Fe2AuF3 (I-4m2) by r2SCAN+U => density 5.36 g/cm^3, decomposition energy ΔE_d (compound minus competing phases) 397 meV/atom
BaFeO2F (C2221) by DFT-PBE => largest local moment 3.17 Bohr magnetons, spontaneous magnetization 0.00 T, energetic preference for ferromagnetism over the lowest-lying alternative ordering -612 meV per magnetic atom; vs observed: BaFeO2F (6H hexagonal perovskite, P63/mmc): ordered moment = 3.32 μB (for Fe, 300 K, neutron powder diffraction)
BaCS3 (Pnma) by r2SCAN+rVV10 => formation energy from the elements -0.90 eV/atom
SrPbScOsO6 (Cm) by DFT-r2SCAN => cell volume per atom 12.9 Å3/atom
cesium hexafluorosilicate (P-3m1) by r2SCAN0 => formation energy from the elements -3.50 eV/atom; vs observed: Cs2SiF6 (Fm-3m): formation enthalpy = -2801 kJ/mol, or -3.226 eV/atom (298 K)
BaAg2SiTe4 (I222) by r2SCAN+rVV10 => cell volume per atom 31.4 Å3/atom
YCd (Cmcm) by DFT-r2SCAN => density 6.23 g/cm^3, decomposition energy ΔE_d (compound minus competing phases) 56 meV/atom, atomization energy per atom 2.93 eV/atom, density of states at the Fermi level 0.72 per eV per atom
NaLiIr2Ga4 (P4/mmm) by DFT-PBE => formation energy from the elements -0.31 eV/atom
Lu2AlB6 (Pmma) by DFT-PBE => density 7.95 g/cm^3, decomposition energy ΔE_d (compound minus competing phases) -1 meV/atom, atomization energy per atom 6.02 eV/atom, density of states at the Fermi level 0.17 per eV per atom
Cs3NaAu4 (Pmmn) by DFT-HSE06 => calculated lowest direct bandgap 0.85 eV
Sr4NiTaO8 (P4/nmm) by r2SCAN+U (remark: the magnetic order is undecided) => largest local moment 1.06 Bohr magnetons, spontaneous magnetization 0.00 T, energetic preference for ferromagnetism over the lowest-lying alternative ordering 0.0 meV per magnetic atom
AgHgBr3 (Cm) by r2SCAN+rVV10 => net magnetization 0.00 μB/atom